Calculated properties

formula & symmetry & method & remark & formation energy from the elements [eV per atom] & experiment \\
\hline
LiCa$_{4}$GaAs$_{4}$ & Cm & GGA-PBE & - & -1.00 & - \\
Ru$_{2}$CoNi$_{2}$Si$_{10}$ & R3m & GGA-PBEsol & - & -0.45 & - \\
Li5TiNAs2 & P4/mmm & GGA-PBEsol & - & -0.75 & - \\
3R-silver indium oxide & - & LDA & - & -1.29 & - \\
SrAgSF & P4/nmm & BLYP & doubtful: it includes the strain energy of another functional's geometry & -2.21 & - \\
cubic cesium lead fluoride & - & GGA-PBE & - & -2.50 & - \\
SnZn$_{4}$S$_{3}$Se$_{2}$ & R3m & PET-MAD-S 1.6+D3(BJ) (machine-learned potential) & - & -0.79 & - \\
Cr$_{2}$NbN$_{3}$ & Immm & LDA & doubtful: it includes the strain energy of another functional's geometry & -0.94 & - \\
Li3OCl & Pm-3m & LDA & - & -2.07 & - \\
ZrWMo$_{4}$N$_{6}$ & P3m1 & GGA-PBEsol & - & -0.73 & - \\
TiTaC$_{2}$ & P4/mmm & LDA & - & -0.87 & - \\
bismuth monotelluride & F-43m & LDA & doubtful: it includes the strain energy of another functional's geometry & 0.33 & BiTe (P-3m1): formation enthalpy = -34 kJ/mol (298 K, EMF of concentration cells) \\